Computed values

HSE06 hybrid DFT run on AlFeLa₂O₆ (I4/m, tetragonal), neutral La vacancy defect, 40-atom simulation cell (remark: not the ground state) finished: calculated E_LUMO − E_HOMO = 0.000 eV, total spin moment per cell = 17 μB, largest single-site spin moment (m_max) = 3.796 μB
r2SCANh run on Mg2Cd3S4Se (Imm2), Te substituting for S (site 2 of 4), 1 in 20 finished: calculated maximum gap around the Fermi energy = 2.668 eV, calculated E_LUMO − E_HOMO = 2.668 eV
PBEsol+SOC run on Fe3Ge (Fm-3m) finished: density of states within about 0.2 eV of the Fermi energy = 0.867 states/eV per atom, largest single-site spin moment (m_max) = 2.539 μB, largest magnitude of the atomic orbital moment μL = 0.050 μB; vs measured: Fe3Ge (Pm-3m): ordered moment = 2.2 μB (for Fe, magnetization and Mossbauer spectroscopy)
r2SCAN meta-GGA run on Al₄CoY₂Ge₂, film, in (001) orientation,, around 10 Å in thickness, indices relative to the ordered structure's axes, outermost Y exchanged for Sc finished: vacuum work function = 3.28 eV
r2SCAN meta-GGA run on Cu₃Sr (C2/m, monoclinic), Ba-on-Sr substitution (20-fold site), 1/9 substitution finished: length of lattice vector a = 9.331 Å, cell length b = 5.387 Å, c-axis length = 8.952 Å, mean dopant–neighbour distance over the 20 closest atoms = 3.325 Å, lattice volume change on a per-atom basis = 1.198 %
r2SCAN meta-GGA run on Ti₃NTe (Cmcm, orthorhombic), neutral Ti vacancy defect (site 1 of 2), 30-atom simulation cell finished: density of states within about 0.4 eV of the Fermi energy = 0.677 states/eV per atom
HSE06 hybrid DFT run on MgHg3Se2Te2 (Cmm2), As substituting for Se, 1 in 8 finished: calculated maximum gap around the Fermi energy = 0.593 eV, calculated E_LUMO − E_HOMO = 0.000 eV
HSE06 hybrid DFT run on beta-Ge₃N₄ (P6₃/m, hexagonal) finished: calculated maximum gap around the Fermi energy = 3.760 eV, calculated E_LUMO − E_HOMO = 3.760 eV
r2SCAN+D4 run on Ga₃InPAs₃ (Pmm2, orthorhombic), neutral antisite As on the In sublattice, 32-atom cell, μi = μi(pure element) finished: formation enthalpy = 2.26 eV
r2SCAN meta-GGA run on Sc2Se3 (C2/c), Pb substituting for Sc (site 1 of 2), 1 in 12 finished: length of lattice vector a = 6.877 Å, cell length b = 11.50 Å, c-axis length = 6.694 Å, mean dopant–neighbour distance over the 6 closest atoms = 2.891 Å, lattice volume change on a per-atom basis = 2.850 %
DFT-LDA run on CuRhTi₆ (I4/mmm, tetragonal), (100) facet, slab thickness = 10.6 Å finished: density of states within about 0.2 eV of the Fermi energy = 1.303 states/eV per atom
DFT (PBEsol) run on AgRbF₂ (R3̄m, rhombohedral), (112̄0) facet, slab thickness = 12.3 Å finished: EA = 2.34 eV
DFT (PBEsol) run on Al₃Au₂RhHf₃ (P6̄2m, hexagonal) (remark: without LO-TO splitting) finished: highest phonon wavenumber at q = 0 (without LO–TO splitting) = 367 1/cm
r2SCAN meta-GGA run on Al₅GaN₄P₂ (P3m1, trigonal), neutral Al vacancy defect (site 1 of 5), 36-atom simulation cell finished: average outward movement of the atoms coordinating the defect site = 0.503 Å, largest host-atom relaxation distance = 0.509 Å
r2SCAN meta-GGA run on NiAgK₂Br₆ (R3̄, rhombohedral), (101̄0) facet, slab thickness = 6.3 Å finished: surface energy γ = 0.17 J m-2
r2SCAN meta-GGA run on Ti₆C₂N (P4₂/mnm, tetragonal) finished: C33 = 416.9 GPa, C44 = 121.0 GPa, Poisson's ratio (Voigt–Reuss–Hill average) = 0.243, isotropic aggregate VP = 8.870 km/s, transverse wave speed cT in a polycrystalline solid = 5.165 km/s, Debye temperature from elastic constants = 728.7 K